First-principles data

| formula | space group | case | measured | method | remark | result |
|---|---|---|---|---|---|---|
| Cu21SiGe2 | Immm | - | - | PET-MAD-S 1.6 (machine-learned potential) | - | volume 11.8 A^3/atom |
| Mg2CuNiGe2 | - | (010) film, about 12 Å thick ({001} on the underlying tetragonal axes), with Cd for the outermost Mg | - | DFT-PBEsol | - | DOS within ~0.2 eV of E_F 0.537 states/eV per atom |
| orthorhombic bismuth indate (BiInO3) | No. 62 | - | - | LAK | doubtful: it includes the strain energy of another functional's geometry | ΔE_f -1.66 eV per atom |
| trigonal Zn5MgS3Te3 | No. 156 | Se-for-S substitution (Se(S)) (next to 4 Zn), on 1 of 9 sublattice sites | - | DFT (r2SCAN) | - | calculated widest DOS gap near the Fermi level E_F 0.966 eV; calculated HOMO-LUMO gap 0.966 eV |
| monoclinic Sn3HfO8 | No. 8 | Sb-for-Sn substitution (Sb(Sn)) (site 1 of 3), on 1 of 9 sublattice sites | - | DFT (r2SCAN) | doubtful | ΔE_sub 2.06 eV |
| trigonal Cu7Pt4Rh | No. 164 | Au-for-Cu substitution (Au(Cu)) (site 4 of 4), 3.57% Au doping | - | hybrid DFT (HSE06) | - | DOS within ~0.4 eV of E_F 0.378 states/eV per atom |
| PtCo2Rh | - | (100)-oriented film, film thickness ~7 Å | - | HISS | - | DOS within ~0.2 eV of E_F 0.236 states/eV per atom; spin polarization near E_F -14.60 %; largest single-site spin moment (m_max) 2.540 Bohr magnetons |
| monoclinic Mo2W2S5Se3 | No. 8 | vanadium-for-Mo substitution (next to 3 S and 3 Se), on 1 of 4 sublattice sites | - | TASK | doubtful: the moment doesn't fit the electron count, so bands are partly filled on this k-mesh | total spin moment per cell 0.832 Bohr magnetons; largest single-site spin moment (m_max) 0.964 Bohr magnetons |
| CaAuAs | P63mc | (11-20) surface, 6.6 Å film | - | HISS | - | calculated band-gap energy 2.07 eV |
| tetragonal AuAsO4 | No. 82 | (1 0 0) facet, 6.0 Å thick | - | hybrid DFT (HSE06) | - | calculated E_g^dir 3.470 eV |
| hexagonal iron diboride (FeB2) | No. 194 | (10-10) facet, 9.6 Å thick | - | AM05 | - | work function φ 4.48 eV |
| hexagonal Rh3Ru | No. 194 | (0001) facet, 4.3 Å thick | - | HISS | doubtful | DOS within ~0.2 eV of E_F 0.894 states/eV per atom |
| corundum-type gallium sesquioxide | - | Re-for-Ga substitution (Re(Ga)), on 1 of 16 sublattice sites | undoped Ga2O3 (α, corundum, R-3c): band gap = 5.1 eV | hybrid DFT (HSE06) | doubtful | calculated widest DOS gap near the Fermi level E_F 2.764 eV |
| K3WO3F3 | R3 | neutral O vacancy, 30-atom cell, from the pure elements | - | vdW-DF-C09 | doubtful: it includes the strain energy of another functional's geometry | energy of formation 5.61 eV |
| cubic Mo4ZrY | No. 216 | neutral Y on the Zr site (Y(Zr)), 24-atom simulation cell | - | r2SCAN+D3(BJ)-ATM | - | DOS within ~0.4 eV of E_F 0.901 states/eV per atom |
| Cr | Im-3m | (311) surface, 6.4 Å film | Cr (Im-3m): work function = 4.5 eV | DFT (r2SCAN) | - | work function φ 4.22 eV |